Formula	Space group	Case	Method	Result	experiment
beryllium selenide	P4$_2$/mnm	(100) surface plane	r2SCAN	E$_{vac}$ − E$_{VBM}$ 6.36 eV	-
CsSi$_3$BP$_4$	Pbcm	(010) surface plane	band alignment in G0W0 (on r2SCAN's bands)	G₀W₀ ionisation potential (IP) 2.43 eV; EA (G0W0, most stable surface) 0.14 eV	-
NiPt$_2$Hg$_2$	I4/mmm	-	r2SCAN	formation energy from the elements 0.01 eV/atom	-
zinc indium selenide	Fd-3m	-	r2SCAN	electronic dielectric permittivity ε$_{el}$ (r2SCAN meta-GGA) 8.23	ZnIn2Se4 (I-4): electronic permittivity 6.84 (film, nanostructure, transmittance and reflectance)
SiAs4Se8	F-43m	-	the study of doping limits (r2SCAN+rVV10, against HSE06's band edges)	n-type pinning energy below the CBM 0.36 eV; lowest Fermi level attainable by p-type doping, referenced to the VBM -0.07 eV; doping limit (lesser of n-type and p-type) -0.07 eV	-
ThSiS$_4$	I-42d	-	r2SCAN	density 4.47 g cm⁻³; E$_{compound}$ − E$_{competing}$ phases 36 meV atom⁻¹; cohesive energy 5.24 eV/atom	-
cesium nitrate	R-3c	-	r2SCAN+rVV10	formation energy from the elements -1.07 eV/atom	CsNO3 (P31): formation enthalpy -506 kJ/mol (298 K)
α-PbO2-type SnO2	Pbcn	(110) surface	r2SCAN+rVV10	E$_{vac}$ − E$_{VBM}$ 7.48 eV	SnO2 (P42/mnm): ionisation energy 8.6 eV